Computed values

hybrid DFT (HSE06) gives ThTiBr4Cl4 (space group I-4) a theoretical band-gap energy of 3.19 eV.
DFT (r2SCAN) predicts that GaAlO3 (space group R-3) (temperature: 300, doping: 20) has an inertial (conductivity) effective mass at 300 K with 10²⁰ electrons/cm³ of 0.38 m₀, a Nv*K* for electrons (n = 10²⁰ cm⁻³, T = 300 K) of 0.9, a maximum n-type power factor at 300 K (τ = 10 fs) of 2.4 μW/(cm K²), a best-axis power factor S²σ at optimal electron doping at 300 K for a relaxation time of 10 fs of 2.5 μW/(cm K²), a thermoelectric power factor (PF) anisotropy ratio, best/worst axis, with electron doping optimized for the best axis (T = 300 K) of 1.0 and a conductivity effective mass at a hole concentration of 10²⁰ cm⁻³ and 300 K of 2.26 m₀.
DFT-PBE predicts that Th2CN (space group R-3m) has a mean atomic volume of 18.4 Å³/atom.
DFT (r2SCAN) gives NOClF2 (space group Pm) a formation energy from the elements of -0.48 eV/atom.
HSE06+D3 predicts that K5(NO2)(OH)4 (space group P1) has a theoretical band-gap energy of 2.75 eV.
r²SCAN, averaged at 300 K predicts that NaCdAs (space group Pca2_1) has an average hole effective mass of 0.56 m₀.
r²SCAN+rVV10 predicts that tin niobate (SnNb2O6) (space group C2/c) has a mean atomic volume of 12.8 Å³/atom. As measured, it has a volume of 12.87 Å³/atom (diffraction).
r²SCAN, initial state alone predicts that BiInSe (space group R-3m) (element: In) has a site-averaged In 3d5/2 BE (initial-state approximation) of 444.96 eV and a span of 3d5/2 core-level energies over all indium sites without final-state effects of 0.00 eV.